{"formula": "Sn3Ge4S3Te4", "sg": "Cm", "xc": "HSE06", "computed widest gap near the Fermi level [eV]": 0.534, "computed gap between filled and empty levels [eV]": 0.534}
{"formula": "SnTl2MgTe4", "sg": "I-42m", "xc": "LDA", "computed widest gap near the Fermi level [eV]": 0.489, "computed gap between filled and empty levels [eV]": 0.489}
{"formula": "eulytite (bismuth orthosilicate)", "case": "scandium-for-bismuth substitution, site fraction 1/8", "observed": "undoped Bi4Si3O12 (I-43d): optical gap 4.35 eV (single crystal, transmission cut-off wavelength)", "xc": "N12-SX", "computed widest gap near the Fermi level [eV]": 5.395, "computed gap between filled and empty levels [eV]": 5.395}
{"formula": "VCuK2S4", "sg": "Fddd", "case": "arsenic-for-sulfur substitution, site fraction 1/16", "xc": "HSE06", "computed widest gap near the Fermi level [eV]": 1.139, "computed gap between filled and empty levels [eV]": 1.139, "net spin moment of the cell [μB]": 1, "largest spin moment on one atom [μB]": 0.344}
{"formula": "MgCdZn2O4", "sg": "Cmmm", "case": "neutral Mg-on-Zn antisite, 32-atom cell", "xc": "HSE06", "computed widest gap near the Fermi level [eV]": 2.849, "computed gap between filled and empty levels [eV]": 2.849}
{"formula": "InGa5Sb6", "sg": "P1", "xc": "HSE06", "computed widest gap near the Fermi level [eV]": 0.535, "computed gap between filled and empty levels [eV]": 0.535}
{"formula": "Zn4Mg3Se7", "sg": "R3m", "case": "bismuth-for-selenium substitution (site 7 of 7), site fraction 1/21", "xc": "HSE06", "computed widest gap near the Fermi level [eV]": 0.640, "computed gap between filled and empty levels [eV]": 0.640, "net spin moment of the cell [μB]": 1, "largest spin moment on one atom [μB]": 0.335}
{"formula": "Zn3BeTe4", "sg": "P-43m", "case": "cadmium-for-zinc substitution, site fraction 1/12", "xc": "HSE06", "computed widest gap near the Fermi level [eV]": 2.612, "computed gap between filled and empty levels [eV]": 2.612}
{"formula": "AlIn2As3", "sg": "P2_1", "case": "iron-for-aluminum substitution, site fraction 1/4", "xc": "HSE06", "computed widest gap near the Fermi level [eV]": 0.863, "computed gap between filled and empty levels [eV]": 0.863, "net spin moment of the cell [μB]": 5, "largest spin moment on one atom [μB]": 3.799}
{"formula": "BSF", "sg": "Amm2", "case": "neutral S vacancy, 24-atom cell", "xc": "HSE06+D3(BJ)", "computed widest gap near the Fermi level [eV]": 3.796, "computed gap between filled and empty levels [eV]": 3.796}
{"formula": "K2MoO2S2 (potassium dithiomolybdate)", "sg": "C2/c", "case": "neutral oxygen vacancy, cell size N_atoms = 28", "xc": "DD-RSH-CAM", "computed widest gap near the Fermi level [eV]": 2.925, "computed gap between filled and empty levels [eV]": 2.925}
{"formula": "Ni5O8", "sg": "C2/m", "xc": "HSE06", "remark": "not the ground state", "computed widest gap near the Fermi level [eV]": 1.631, "computed gap between filled and empty levels [eV]": 1.631, "largest spin moment on one atom [μB]": 1.680}
{"formula": "alpha-PbO2-type titania", "case": "copper-for-titanium substitution, site fraction 1/8", "observed": "TiO2 (Pbcn): band gap 3.18 eV (powder, nanostructure, valence-loss EELS and UV-VIS diffuse reflectance)", "xc": "r2SCAN", "computed widest gap near the Fermi level [eV]": 1.932, "computed gap between filled and empty levels [eV]": 0.069}
{"formula": "skippenite (Bi2Se2Te)", "case": "sodium-for-bismuth substitution, site fraction 1/14", "observed": "undoped Bi2Se2Te (alloy, R-3m): band gap 0.25 eV (ARPES at 10-80 K)", "xc": "HSE06", "remark": "doubtful: the k-mesh, or the interpolation on it, may be too coarse", "computed widest gap near the Fermi level [eV]": 1.248}
{"formula": "Cd5B3O9F", "sg": "Cm", "case": "neutral cadmium vacancy (next to 2 F and 4 O), cell size N_atoms = 36", "xc": "HSEsol", "computed widest gap near the Fermi level [eV]": 2.757, "computed gap between filled and empty levels [eV]": 0.089, "net spin moment of the cell [μB]": 2, "largest spin moment on one atom [μB]": 0.379}
{"formula": "SnSi9", "sg": "I-4", "case": "neutral silicon on the tin site, cell size N_atoms = 40", "xc": "LDA", "computed widest gap near the Fermi level [eV]": 0.501, "computed gap between filled and empty levels [eV]": 0.501}